DFT results

* ScCoBC (space group Pmm2, #25), 1 + 1 superlattice: HISS volume 10.9 Å³ per atom
* CaMgLa2Ga8 (space group P-4m2, #115), 2 + 2 superlattice: GGA-PBEsol volume 20.3 Å³ per atom
* Al2SbAs (space group P-6m2, #187), 1 + 1 superlattice: OFR2 volume 20.5 Å³ per atom
* Mo4Co2CuNi (space group Pmm2, #25), 1 + 1 superlattice: GGA-PBEsol volume 12.7 Å³ per atom
* Ta2Mo2CoIrRh2 (space group Pmmm), 1 + 1 superlattice: r²SCAN volume 14.7 Å³ per atom
* WC2 (space group R-3m, #166): PET-OMAD-S (machine-learned potential) volume 8.5 Å³ per atom
* CaPd2GeSi (space group I4mm, #107): HISS volume 18.0 Å³ per atom
* RuSiTe4 (space group P21/c), 1 + 1 superlattice: PET-OMat-S (machine-learned potential) volume 24.9 Å³ per atom
* TaIr3 (space group P63/mmc): r²SCAN volume 14.9 Å³ per atom; vs lab value: TaIr3 (Pm-3m): volume = 14.67 Å³/atom (diffraction)
* Nb4MoCo3 (space group P4/mmm, #123): PET-OMat-S (machine-learned potential) volume 15.3 Å³ per atom
* AuAlZn (space group P4/mmm), 2 + 2 superlattice: SevenNet-0 (machine-learned potential) volume 18.8 Å³ per atom
* BaMgBiH (space group P4/nmm, #129): GGA-PBEsol volume 25.3 Å³ per atom
* Ba3PtPd8 (space group R-3m, #166): r²SCAN volume 20.4 Å³ per atom
* Nb5Cr (space group Cmmm, #65): r²SCAN volume 16.9 Å³ per atom
* VMoB3 (space group Amm2, #38), 1 + 1 superlattice: r²SCAN volume 8.8 Å³ per atom
* Cr4Fe2AlGa (space group Pmmm, #47), 1 + 1 superlattice: r²SCAN volume 11.4 Å³ per atom
* Pd4Ag2ZnHg (space group P4/mmm), 1 + 1 superlattice: SOGGA11 volume 16.7 Å³ per atom
* Ba2CaMgPb2 (space group P21/c), 2 + 2 superlattice: GGA-PBEsol volume 34.9 Å³ per atom
* K2ZnCdF6 (space group P4/mmm, #123), 1 + 1 superlattice: GGA-PBEsol volume 15.2 Å³ per atom
* Nb6CoRh (space group Pm-3, #200), 1 + 1 superlattice: r2SCAN+rVV10 volume 16.5 Å³ per atom
* Ti2Co2SiGe (space group Pmc21, #26), 4 + 4 superlattice: r²SCAN volume 13.2 Å³ per atom
* Zn4SeTe3 (space group R3m, #160): GGA-PBEsol volume 26.5 Å³ per atom
* Na2Sr2ZnHgBi2 (space group P-4m2, #115), 2 + 2 superlattice: GGA-PBEsol volume 29.0 Å³ per atom
* YCu3AsP (space group P3m1, #156), 1 + 1 superlattice: r²SCAN volume 15.5 Å³ per atom